At the r²SCAN level, Ba3CrN3 [P63/m] shows a ΔHf of -0.94 eV/atom. At the r2SCAN+rVV10 level, Rb₂Hg₃Sn₂S₈ [No. 14] shows a ΔHf of -0.65 eV/atom. At the HSE06+D3 level, HgZnTeSe [R3m] shows a ΔHf of -0.43 eV/atom. According to r²SCAN, Pt₂Ge₃ [No. 62] has a ΔHf of -0.41 eV/atom. According to r2SCAN+rVV10, AgAl₅S₈ [No. 216] has a ΔHf of -1.14 eV/atom. According to r²SCAN, Cu₃Nb₂O₈ [No. 2] has a ΔHf of -1.88 eV/atom. At the r²SCAN level, SrGe(PO₄)₂ [No. 12] shows a ΔHf of -2.55 eV/atom. According to r2SCAN+rVV10, BT2 (BaTi₂O₅) [No. 5] has a ΔHf of -3.45 eV/atom. According to r2SCAN+rVV10, Ag2In2Te3Se [C2] has a ΔHf of -0.36 eV/atom. According to OFR2, antiperovskite Fe₃GaC has a ΔHf of -0.04 eV/atom. At the r²SCAN level, HfZr₂C₂ [No. 70] shows a ΔHf of -0.90 eV/atom. At the rev-vdW-DF2 level, Ti₅Al₂CN₂ [No. 166] shows a ΔHf of -1.20 eV/atom. According to r2SCANh, Magnéli phase V₅O₉ has a ΔHf of -2.76 eV/atom. In experiments on it, the formation enthalpy is -3380.4 kJ/mol (298 K). At the r2SCAN+rVV10 level, Ag₂HgSiSe₄ [No. 121] shows a ΔHf of -0.29 eV/atom. According to GGA-PBEsol, La₂NiP₂ [No. 194] has a ΔHf of -1.33 eV/atom. At the r2SCAN+rVV10 level, 2H-WS2 [P63/mmc] shows a ΔHf of -0.92 eV/atom. In experiments on WS2 (P63/mmc), the formation enthalpy is -259.4 kJ/mol, or -0.8962 eV/atom (thermochemical tables).